With HSE06, we obtain for LaInS2 in R-3m a calculated smallest valence-to-conduction band separation at the same k-point of 2.56 eV.

Calculations on monoclinic O₆SbScSr₂ with HSE06 yield a calculated smallest valence-to-conduction band separation at the same k-point of 5.72 eV.

Calculations on indium(III) antimonide-I with HSE06 yield a calculated smallest valence-to-conduction band separation at the same k-point of 0.37 eV. Experiment gives it a band gap of 0.17 eV (298 K).

Calculations on bismuth iodide in R3̄c with HSE06 yield a calculated smallest valence-to-conduction band separation at the same k-point of 2.07 eV. In the lab, BiI3 (R-3) shows a smallest direct gap of 1.96 eV (single crystal, spectroscopic ellipsometry).

Calculations on BaSnF4 in P4/nmm with HSE06 yield a calculated smallest valence-to-conduction band separation at the same k-point of 4.80 eV and a theoretical density of 4.99 g/cm3. In experiments on it, the density is 5.15 g/cm³ (tetragonal, X-ray density).

With r²SCAN+rVV10, we obtain for cubic cesium tin tribromide in Pm3̄m a calculated smallest valence-to-conduction band separation at the same k-point of 0.45 eV.

With r²SCAN, we obtain for AcAgBaO₃ in Imm2 a calculated smallest valence-to-conduction band separation at the same k-point of 0.68 eV.

Calculations on ordered WSe₁.₅S₀.₅ in P6̄m2 with HSE06 yield a calculated smallest valence-to-conduction band separation at the same k-point of 1.06 eV.

Calculations on AsS₃Zn in C2/m with HSE06 yield a calculated smallest valence-to-conduction band separation at the same k-point of 2.54 eV.

Calculations on AgAlSiTe4 in Pc with HSE06 yield a calculated smallest valence-to-conduction band separation at the same k-point of 2.09 eV and a calculated electronic band gap Eg with SOC included of 1.69 eV.

Calculations on CLi₄Mg₂S₂ in P3̄m1 with HSE06 yield a calculated smallest valence-to-conduction band separation at the same k-point of 2.54 eV.

With r²SCAN, we obtain for γ-CuI in F-43m a calculated smallest valence-to-conduction band separation at the same k-point of 1.67 eV. Experiment gives it a band gap of 2.95 eV (298 K).

Calculations on Li2B2Se5 in Cmme with r²SCAN yield a calculated smallest valence-to-conduction band separation at the same k-point of 1.89 eV.

With r²SCAN+rVV10, we obtain for BrCl₈Cs₃Ge₃ in Cm a calculated smallest valence-to-conduction band separation at the same k-point of 1.83 eV.

With HSE06, we obtain for AsBi₂NbO₈ in I4̄ a calculated smallest valence-to-conduction band separation at the same k-point of 4.58 eV.

Calculations on As₂S₁₅Zn₁₂ in Cm with HSE06 yield a calculated smallest valence-to-conduction band separation at the same k-point of 2.41 eV.

With HSE06, we obtain for AgSeTl in Pnma a calculated smallest valence-to-conduction band separation at the same k-point of 1.23 eV.

Calculations on LiTlSe in P4/nmm with HSE06 yield a calculated smallest valence-to-conduction band separation at the same k-point of 1.30 eV, a theoretical density of 6.41 g/cm3 and an energy relative to competing phases of 33 meV atom⁻¹.

Calculations on Au₂Se in Pn3̄m with HSE06 yield a calculated smallest valence-to-conduction band separation at the same k-point of 2.81 eV.

With HSE06+D3, we obtain for cinnabar (mercuric sulfide) in P3₂21 a calculated smallest valence-to-conduction band separation at the same k-point of 2.21 eV, a theoretical density of 8.38 g/cm3 and an energy relative to competing phases of -174 meV atom⁻¹. As measured, it has a band gap of 2.1 eV (red HgS) and a density of 8.1 g/cm³ (alpha, 298 K).

With HSE06, we obtain for As₂BaGeO₈ in C2/m a calculated smallest valence-to-conduction band separation at the same k-point of 5.17 eV.

With HSE06, we obtain for Na8HfMo6O24 in P21/c a calculated smallest valence-to-conduction band separation at the same k-point of 5.60 eV.

With HSE06, we obtain for HgTaWS4 in Amm2 a calculated smallest valence-to-conduction band separation at the same k-point of 0.35 eV, a theoretical density of 6.07 g/cm3 and an energy relative to competing phases of 21 meV atom⁻¹.

Calculations on BaCaCdSb₂ in Cmc2₁ with HSE06 yield a calculated smallest valence-to-conduction band separation at the same k-point of 1.04 eV.